First-principles data

r2SCAN meta-GGA predicts that SrCaRu2O6 in Imm2, #44 (uniaxial [100] strain of +1.5%) has a longest distance from Ru to its first shell of neighbours of 2.001 Å and a mean transverse strain of -0.424 %.
DFT (PBE) predicts that Zn2SSe in P3m1, #156 (biaxially strained by +1% in the (0001) plane) has a volume of 22.2 Å³ per atom.
r2SCAN meta-GGA gives Ti2Pd3AlCl2 in I-4m2 (remark: doubtful: it includes the strain energy of another functional's geometry) a formation energy of -0.79 eV per atom.
PET-OMAD-S (machine-learned potential) predicts that Ca2Zn3Se2Te3 in R3m has a formation energy of -0.84 eV per atom.
Experiment gives unstrained H2CdO2 (Cm) a volume of 9.85 Å³/atom (diffraction). r²SCAN+D4 predicts that H2CdO2 in P-3m1 (-2.4% biaxial strain in the (0001) plane) has a volume of 9.5 Å³ per atom.
r2SCAN meta-GGA gives W3Mo5N8 in P-6m2 (-2.25% biaxial strain in the (0001) plane) a strain normal to the (0001) plane of 1.288 %.
Experiment gives TiN (Fm-3m) a = 4.23 Å and a density of 5.44 g/cm³ (cubic, theoretical (X-ray) density). r2SCAN meta-GGA predicts that rock-salt TiN in Fm-3m has a lattice constant a of 4.240 Å, a density of 5.392 g/cm³ and a mean distance to the nearest neighbour of 2.120 Å.
revPBE gives KNbO3 in Amm2 (-0.75% biaxial strain in the (100) plane) (remark: doubtful: it includes the strain energy of another functional's geometry) an energy relative to the unstrained cell of 8.612 meV/atom.
MACE-MPA-0 (machine-learned potential) predicts that Ni3Hg2Ga in P4/mmm has an elastic constant C44 of 58.25 GPa and a Poisson's ratio (Hill average) of 0.359.
DFT (PBE) predicts that tantalum mononitride in Fm-3m, #225 (at the lattice parameters of VN) has a density of states within about 0.2 eV of the Fermi level of 0.310 states/eV per atom and a mean Fermi velocity of 12.02 10⁵ m/s.
DFT (PBE) gives Al2PAs in Pm, #6 ([010] axis strained by +1.6%, remaining dimensions unchanged) a lowest optical phonon at the zone centre (negative if imaginary) of 73.76 cm⁻¹, a mean electronic relative permittivity of 8.868 and a long-wavelength refractive index (mean over directions) of 2.978.
Measurements on CdS (P63mc) find a Young's modulus of 45 GPa. Measurements on CdS (hexagonal, P63mc) find a shear modulus of 15 GPa (293 K, polycrystal average from single-crystal data). DFT (PBE) predicts that rocksalt cadmium(II) sulfide has a shear modulus (Hill average) of 33.83 GPa, a Young's modulus (Hill average) of 87.83 GPa, an elastic constant C11 of 120.0 GPa, an elastic constant C12 of 48.82 GPa and an elastic constant C44 of 32.69 GPa.
optB88-vdW predicts that SiGe7 in P-43m, #215 (biaxially strained by +0.8% in the (111) plane) has a computed band gap of 0.00 eV.
DFT-LDA gives TiMoS3Se in P3m1 a shear modulus (Hill average) of 27.02 GPa, a Young's modulus (Hill average) of 70.08 GPa, an elastic constant C11 of 172.9 GPa, an elastic constant C12 of 68.07 GPa, an elastic constant C13 of 16.99 GPa and an elastic constant C33 of 59.81 GPa.
DFT (PBEsol) gives Hf4VC5 in R-3m (on the lattice of Ta4VC5) a mean distance to the nearest neighbour of 2.181 Å and a mean distance from the Hf site to its 6 nearest neighbours of 2.217 Å.
DFT-LDA gives a two-dimensional crystal of Sn2SSe3 (remark: doubtful) an ionization potential of 6.29 eV.
PBE+D3(BJ) gives Sn3MgO4 in Amm2, #38 a static dielectric constant of 15.1.
optB88-vdW predicts that a two-dimensional crystal of Sc2SeTe2 (remark: doubtful) has an electron affinity of 4.89 eV.
MACE-MPA-0 (machine-learned potential) predicts that InGaTe3 in R32, #155 has a volume of 30.6 Å³ per atom.
rev-vdW-DF2 predicts that B2NAs in C2/m, #12 has a mean distance from the As site to its 3 nearest neighbours of 2.143 Å.
DFT (PBE) predicts that Hg6SSe4Te in P3m1, #156 (at the lattice parameters of Cd6SSe4Te) (remark: doubtful) has a shear modulus (Hill average) of 10.88 GPa, a Young's modulus (Hill average) of 30.33 GPa, an elastic constant C11 of 61.68 GPa, an elastic constant C12 of 45.61 GPa, an elastic constant C13 of 34.33 GPa and an elastic constant C33 of 76.93 GPa.
EAM (force field) gives AgAu3 in Pm-3m, #221 (at the lattice parameters of CuAu3) a shear modulus (Hill average) of 50.23 GPa, a Young's modulus (Hill average) of 139.9 GPa, an elastic constant C11 of 252.8 GPa, an elastic constant C12 of 198.1 GPa, an elastic constant C44 of 75.46 GPa and a Poisson's ratio (Hill average) of 0.392.
DFT (PBEsol) predicts that Al2NP in R3m, #160 (uniaxial [1-100] strain of -1%) has a volume of 14.9 Å³ per atom.
As measured, unstrained AlB2 (hexagonal AlB2-type, P6/mmm) has a highest zone-centre phonon of 980 cm⁻¹ (Raman scattering). WC gives aluminum diboride in P6/mmm, #191 (biaxially strained by +0.75% in the (10-10) plane) (remark: without LO-TO splitting) a highest zone-center phonon frequency of 999 cm⁻¹.